Benchmark for NaNS2O4F2 (P21/c)

Volume. Calculations give 14.41 Å³/atom with r²SCAN. Measurements give 14.21 Å³/atom (113 K, diffraction).